CdVO3 (Cmcm), started as Cmcm | LDA+U | largest spin moment on one atom: 0.708 μB
La₂FeSiO₆ (P-1) | r2SCAN meta-GGA (remark: not the ground state) | largest spin moment on one atom: 3.361 μB
Sc₃Ni₄Ge₄ (Immm) | GGA-PBE | largest spin moment on one atom: 0.000 μB
Li₈VO₆ (R-3) | r2SCAN meta-GGA | largest spin moment on one atom: 0.998 μB
LiNi₂FeO₄ (P-42₁m) | PBE+U | largest spin moment on one atom: 2.980 μB
MnTe (Cmc2₁), +1.5% uniaxial strain along [010], other dimensions held | GGA-PBEsol | largest spin moment on one atom: 4.054 μB; vs measured: unstrained MnTe (NiAs type, P63/mmc): ordered moment = 5 μB (for Mn)
TiBiFe₂O₆ (R3) | PBE+U | largest spin moment on one atom: 4.043 μB
K₂Ti₇Cr₂O₁₉ (C2/m) | r2SCAN meta-GGA | largest spin moment on one atom: 2.180 μB
Ba₄Cr₆WO₁₆ (Fmm2) | PBE+U | largest spin moment on one atom: 2.850 μB
Mo10RuFe4 (Amm2) | GGA-PBE | largest spin moment on one atom: 1.620 μB
Li₂FeO₂F (P-3m1) | r2SCAN meta-GGA | largest spin moment on one atom: 4.120 μB
NiPS3, sheet | HSEsol (remark: not the ground state) | largest spin moment on one atom: 1.435 μB
MnSe2O6 (P21/c) | r2SCAN meta-GGA | largest spin moment on one atom: 2.819 μB
CoTiSbO6 (P42nm) | r2SCAN meta-GGA | largest spin moment on one atom: 3.060 μB
β-H₂NiO₂, at 1 GPa | LDA+U | largest spin moment on one atom: 1.767 μB; vs measured: H2NiO2 (beta, brucite type, P-3m1) at ambient pressure: ordered moment = 2 μB (powder, for Ni, neutron diffraction)
K₂AuFeH₆ (P4/mmm) | GGA-PBE (remark: doubtful) | largest spin moment on one atom: 2.184 μB
Na2CoSe2O8 (C2/c) | r2SCAN meta-GGA | largest spin moment on one atom: 2.720 μB
C15 HfCo2 (Fd-3m), spins alternating (001) planes | GGA-PBE | largest spin moment on one atom: 0.000 μB | energy relative to the ferromagnetic start: 5.25 meV per Co atom
KEuHfNbO₆ (F-43m) | r2SCAN meta-GGA | largest spin moment on one atom: 6.796 μB
Li₄Ni₃TeO₈ (R-3m) | r2SCAN meta-GGA | largest spin moment on one atom: 1.650 μB
MnS (I-4m2), +2% biaxial strain in the (001) plane, other dimensions held | GGA-PBEsol | largest spin moment on one atom: 3.845 μB | energy relative to the unstrained cell: 5.166 meV/atom | mean in-plane stress, positive in tension: 2.474 GPa; vs measured: unstrained MnS (α, Fm-3m): ordered moment = 5 μB (for Mn, 4.2 K)
MgNiCr₄O₈ (F-43m) | HSE06 hybrid DFT | largest spin moment on one atom: 2.915 μB
HgV₂P₂O₁₀ (Fdd2) | PBE+U | largest spin moment on one atom: 1.070 μB
6H-perovskite Ba₃Ir₂CoO₉ | PBE+U | largest spin moment on one atom: 2.830 μB